DFT results

HSE run on sodium potassium fluoride NaK2F3 (space group I4/mmm, #139) finished: calculated lowest direct band-gap energy E_dir = 8.027 eV
HSE run on yttrium scandium indium nitride Y2ScInN4 (space group Cmmm, #65) finished: calculated lowest direct band-gap energy E_dir = 1.924 eV
DD-r²SCANH run on BTeF (space group Amm2, #38) finished: calculated lowest direct band-gap energy E_dir = 3.492 eV
GW (G0W0 from HSE06) run on cubic Ba2BiTaO6 (space group Fm-3m, #225) finished: calculated lowest direct band-gap energy E_dir = 4.215 eV; vs measured: Ba2BiTaO6 (R-3): band gap 3.2 eV (film, 40 nm, optical absorption)
HSE run on SnPbSeTe (space group Pmn21, #31) finished: calculated lowest direct band-gap energy E_dir = 1.034 eV
HSE run on LaNbS4 (space group P2/c) finished: calculated lowest direct band-gap energy E_dir = 1.916 eV
HSE run on ordered Mg0.25Hg0.75Te (space group Amm2, #38) finished: calculated lowest direct band-gap energy E_dir = 0.522 eV
WC run on Rb2Cd2F4BrCl (space group I4mm, #107) finished: calculated lowest direct band-gap energy E_dir = 2.960 eV
HSE run on calcium tin telluride CaSn2Te3 (space group P-3m1, #164) finished: calculated lowest direct band-gap energy E_dir = 0.960 eV
HSE run on rock-salt BaO, +2.4% uniaxial strain along [001], other dimensions held finished: calculated lowest direct band-gap energy E_dir = 3.311 eV, energy difference ΔE with respect to the unstrained lattice = 4.323 meV per atom, longitudinal stress in uniaxial tension (+) or compression (−) = 2.588 GPa; vs measured: unstrained BaO (NaCl type, Fm-3m): smallest direct gap 3.98 eV (single crystal, 2 K, direct gap at X point)
PBEsol+D3(BJ) run on beryllium zinc telluride BeZnTe2 (space group R3m, #160), -1.2% biaxial strain in the (0001) plane finished: calculated lowest direct band-gap energy E_dir = 2.162 eV
GW (G0W0 from r²SCAN) run on Zn3Mg3Se5Te (space group P3m1) finished: calculated lowest direct band-gap energy E_dir = 2.133 eV
HISS run on Ca2WO5 (space group C2) finished: calculated lowest direct band-gap energy E_dir = 5.985 eV
GW (G0W0 from r²SCAN) run on ordered Mg0.6Hg0.4Se (space group R3m, #160) finished: calculated lowest direct band-gap energy E_dir = 1.375 eV
DD-RSH-CAM run on h-BN (space group P63/mmc, #194) finished: calculated lowest direct band-gap energy E_dir = 7.085 eV; vs measured: BN (hexagonal (h-BN), P63/mmc): smallest direct gap 6.45 eV (film, doped, 300 K, photocurrent excitation spectroscopy)
TM run on Lu2O2S (space group P-3m1, #164), on the lattice of Sc2O2S finished: calculated lowest direct band-gap energy E_dir = 3.220 eV; vs measured: Lu2O2S (P-3m1): optical gap 4.48 eV (at an unstated temperature, by diffuse reflectance, on a powder)